Calculated properties

Formula & Symmetry & System & Functional & Remark & Result & observed \\
\hline
ordered Zn$_{0.75}$Hg$_{0.25}$Se & Pmm2 & Pmm2 order & TASK & - & calculated band gap 1.67 eV & - \\
Mn3Pt & P-4m2 & +1.6% uniaxial strain along [100], other dimensions held & PBEsol+DMFT & - & largest lasting moment of a d shell in the paramagnet 3.097 μB; largest instantaneous moment of a d shell 3.381 μB & - \\
CoPt$_3$ & I4/mmm & - & DFT (PBEsol) & - & bulk modulus 267 GPa & - \\
Ti$_3$NbB$_4$ & R$\bar{3}$m & - & PET-OMat-S (machine-learned potential) & - & bulk modulus 182 GPa & - \\
CuGa$_2$Te$_4$ & Fmm2 & - & DFT (r2SCAN) & - & volume 29.4 Å³/atom & - \\
CaCu$_2$Sn$_2$ & Cmcm & - & hybrid DFT (HSE06) & doubtful: it includes the strain energy of another functional's geometry & energy of formation -0.30 eV/atom & - \\
Ru$_7$Ir & P4/mmm & - & DFT (r2SCAN) & - & density of states within about 0.2 eV of the Fermi level 0.988 states/eV per atom; spin polarisation near the Fermi level -11.45 %; largest spin moment on one atom 0.992 μB & - \\
MgHfNi$_4$ & F$\bar{4}$3m & - & HSEsol & without LO-TO splitting & top optical phonon 373 cm-1 & - \\
CsCl-type PbTe & - & at 1.5 GPa & r2SCAN+SOC & - & volume 30.5 Å³/atom & PbTe (Fm-3m) at ambient pressure: volume = 33.73 Å³/atom (diffraction) \\
ScInPbBr$_6$ & P312 & - & WC & - & energy of formation -1.53 eV/atom & - \\
LiVRhTl & F$\bar{4}$3m & on the lattice of LiTaRhTl & sX-LDA & - & calculated band gap 0.62 eV & - \\
Sc$_4$ZnC$_2$Pb & P$\bar{6}$m2 & - & PET-OMAD-S (machine-learned potential) & without LO-TO splitting & top optical phonon 490 cm-1 & - \\
SrLiSeF & P4/nmm & - & DFT (PBEsol) & without LO-TO splitting & top optical phonon 426 cm-1 & - \\
Hf$_3$VO$_8$ & Pm & - & PET-OMat-S (machine-learned potential) & doubtful & shear modulus (Hill average) 21.24 GPa; Young's modulus (Hill average) 60.16 GPa; Poisson's ratio (Hill average) 0.416; longitudinal speed of sound in a polycrystal 5.445 km/s; transverse speed of sound in a polycrystal 2.062 km/s; elastic Debye temperature 257.5 K & - \\
Ir2Pt7 & P-31m & - & SevenNet-0 (machine-learned potential) & - & volume 15.5 Å³/atom & - \\
CrNi$_3$ & P6$_3$/mmc & - & v2-sregTM & not the ground state & net moment 0.51 μB/atom & - \\